Computed values

Ta₂Fe₃GaAs (R3m) was studied in DFT-r2SCAN, where its bulk modulus equals 223 GPa.
Hg2SO4 (P2/c) was studied in DFT-r2SCAN, where its density equals 6.98 g/cm³, its energy above competing phases equals -78 meV/atom and its cohesive energy equals 3.23 eV/atom.
Within r²SCAN+rVV10, the (101̄3) surface of HgXe₃₅ (P6̄m2) is found to have a surface energy of 0.07 J/m2.
wurtzite aluminium arsenide (P6₃mc) was studied in r²SCAN+rVV10, where its volume equals 22.7 Å³/atom. When AlAs (F-43m) is measured, the volume is 22.67 Å³/atom (diffraction).
Gd₂TiO₅ (P2₁/c) was studied in DFT-HSE06, where its static permittivity equals 13.3.
Within DFT-r2SCAN, the (1-10) surface of MnGa3Nb11WO36 (P1) is found to have a surface energy of 0.70 J/m2.
Within r²SCANh, Y₁₆PdGa₁₅O₄₈ (P1̄) is found to have a density of 6.33 g/cm³ and an energy above competing phases of 40 meV/atom.
Within r²SCAN+rVV10, RuPt₂Sb₂As₂Te₂ (Pbca) is found to have a volume of 20.9 Å³/atom.
Within r²SCAN+rVV10, the (21-1) surface of BiSc2SbO8 (P2/c) (remark: about 2.1 eV less on a face of like energy) is found to have a semilocal electron affinity of 5.77 eV and a semilocal ionisation energy of 7.86 eV.
Within a learned potential, in random cells that it relaxed and DFT didn't, CdGa₇Al₇PbAs₁₆ (C2) (pair: Cd Ga) is found to have an ordering energy by a learned potential, in cells that it relaxed and DFT didn't of 1 meV per atom.
Within DFT-r2SCAN, TaNb2Ni9 (I4/mmm) is found to have a computed band gap of 0.00 eV.
Within DFT-HSE06, ordered Cs₅.₅Na₀.₅MgGe₈ (P2₁) is found to have a computed band gap of 1.94 eV.